At the GW (G0W0@r2SCAN) level, scheelite-type scandium vanadate (#88) shows a calculated largest gap near E<sub>F</sub> of 4.266 eV and a calculated highest occupied to lowest unoccupied eigenvalue gap of 4.266 eV. Measurements on ScVO4 (I41/amd) find an optical gap of 3.49 eV (77 K, lowest band of the luminescence excitation spectrum).
According to DFT-HSE06, Bi<sub>2</sub>CuKS<sub>4</sub> (#4) has a calculated largest gap near E<sub>F</sub> of 1.585 eV and a calculated highest occupied to lowest unoccupied eigenvalue gap of 1.585 eV.
According to DFT-HSE06, a neutral S self-interstitial (S<sub>i</sub>) in barium sulphide (#166) (32-atom supercell at +0.8% (111) epitaxial strain) has a calculated largest gap near E<sub>F</sub> of 2.838 eV and a calculated highest occupied to lowest unoccupied eigenvalue gap of 2.838 eV. Experimentally, undoped BaS (phase not stated) has a band gap of 3.81 eV (2 K, indirect, X-Γ).
According to DFT-r2SCAN, a neutral Ge vacancy (V<sub>Ge</sub>) in Pt<sub>3</sub>Ti<sub>3</sub>GeSi<sub>2</sub> (#44) (36-atom simulation cell) (remark: doubtful: the moment doesn't fit the electron count, so bands are partly filled on this k-mesh) has a calculated largest gap near E<sub>F</sub> of 0.276 eV and a calculated highest occupied to lowest unoccupied eigenvalue gap of 0.000 eV.
According to DFT-HSE06, a neutral O self-interstitial (O<sub>i</sub>) in SnSrGeO<sub>5</sub> (#15) (32-atom simulation cell) has a calculated largest gap near E<sub>F</sub> of 3.995 eV and a calculated highest occupied to lowest unoccupied eigenvalue gap of 3.995 eV.
According to DD-RSH-CAM, neutral antisite Ge on the Ag sublattice (Ge<sub>Ag</sub>) in Ag<sub>2</sub>CaGeF<sub>8</sub> (#65) (24-atom simulation cell) (remark: doubtful) has a calculated largest gap near E<sub>F</sub> of 4.265 eV.
At the HSE06+SOC level, a substitutional As impurity at the O site (As<sub>O</sub>) (4-fold site) in calcium orthostannate (#55) (sublattice concentration 1/16) shows a calculated largest gap near E<sub>F</sub> of 1.224 eV, a calculated highest occupied to lowest unoccupied eigenvalue gap of 1.224 eV, a total spin magnetic moment of the cell of 0.988 Bohr magnetons, a max. atomic spin moment m<sub>s</sub> of 0.385 Bohr magnetons and a maximum absolute m<sub>orb</sub> over all atomic sites of 0.026 Bohr magnetons. Measurements on undoped Ca2SnO4 (Pbam) find a band gap of 5.05 eV.
At the r2SCAN+D3(BJ) level, chalcopyrite AIS shows a calculated largest gap near E<sub>F</sub> of 0.819 eV and a calculated highest occupied to lowest unoccupied eigenvalue gap of 0.819 eV. Experiment gives AgInS2 (I-42d) a band gap of 1.9 eV (chalcopyrite).
According to HSEsol, a substitutional Hf impurity at the Mg site (Hf<sub>Mg</sub>) in chalcopyrite magnesium silicon arsenide (sublattice concentration 1/10) has a calculated largest gap near E<sub>F</sub> of 1.135 eV, a calculated highest occupied to lowest unoccupied eigenvalue gap of 0.225 eV, a total spin magnetic moment of the cell of 2 Bohr magnetons and a max. atomic spin moment m<sub>s</sub> of 0.696 Bohr magnetons. Measurements on undoped MgSiAs2 (I-42d) find an optical gap of 1.83 eV (at an unstated temperature).
At the HSE06+D3(BJ) level, Ru substituting for Si in InSiTe3 (P-31m) (1 in 6) shows a calculated largest gap near E<sub>F</sub> of 0.461 eV and a calculated highest occupied to lowest unoccupied eigenvalue gap of 0.461 eV.
According to DFT-HSE06, a substitutional Al impurity at the In site (Al<sub>In</sub>) in ordered In<sub>0.25</sub>Ga<sub>0.75</sub>Sb (#156) (sublattice concentration 1/4) has a calculated largest gap near E<sub>F</sub> of 0.445 eV and a calculated highest occupied to lowest unoccupied eigenvalue gap of 0.445 eV. In experiments on undoped In0.25Ga0.75Sb (alloy, F-43m), the band gap is 0.5 eV (polycrystal, 300 K, electrical and optical).
According to DFT-HSE06, a substitutional Ga impurity at the Sn site (Ga<sub>Sn</sub>) in SnPb<sub>4</sub>SeTe<sub>4</sub> (#166) (sublattice concentration 1/4) has a calculated largest gap near E<sub>F</sub> of 0.454 eV and a calculated highest occupied to lowest unoccupied eigenvalue gap of 0.000 eV.